hybrid DFT (HSE06) predicts that Hf2MoIn (space group P4/mmm) (at 2 GPa) (remark: without LO-TO splitting) has a highest-frequency Γ mode without LO–TO splitting of 210 cm⁻¹.
DFT-PBEsol gives Ga$_{2}$AlN$_{2}$P (space group No. 44) a compression modulus of 139 GPa.
SCAN+rVV10 predicts that Ga$_{7}$P$_{2}$As$_{2}$Sb$_{3}$ (space group No. 119) has a formation energy from the elements of -0.23 eV per atom.
DFT-PBEsol predicts that CuBiW$_{2}$O$_{8}$ (space group No. 1) (biaxially strained by +0.5% in the (001) plane) has a volume per atom of 13.3 Å^3/atom. When unstrained CuBiW2O8 (P1) is measured, the volume is 13.12 Å³/atom (diffraction).
PET-OMat-S (machine-learned potential) predicts that Sc$_{3}$Co$_{6}$CdIn$_{2}$ (space group No. 12) (remark: without LO-TO splitting) has a highest-frequency Γ mode without LO–TO splitting of 252 cm⁻¹.
DFT-PBEsol predicts that PdCo$_{8}$ (space group No. 139) (biaxially strained by +1% in the (001) plane) has a magnetic moment of 1.51 Bohr magnetons per atom.
hybrid DFT (HSE06) gives Y$_{3}$As$_{2}$Bi (space group No. 164) (biaxially strained by -1.6% in the (0001) plane) a calculated band-gap energy of 0.00 eV.
r2SCAN+D3(BJ) gives Y$_{2}$H$_{2}$SeS$_{3}$ (space group No. 6) (uniaxial strain ε = +1.5% along [010]) an a-axis lattice constant of 5.496 angstrom, a b-axis length of 4.113 angstrom, a unit-cell edge length c of 7.831 angstrom, a calculated density of 3.330 g cm⁻³, an average nearest-neighbor distance ⟨d$_{NN}$⟩ of 2.049 angstrom and a minimum first-shell coordination distance d$_{min}$ of Se of 2.750 angstrom.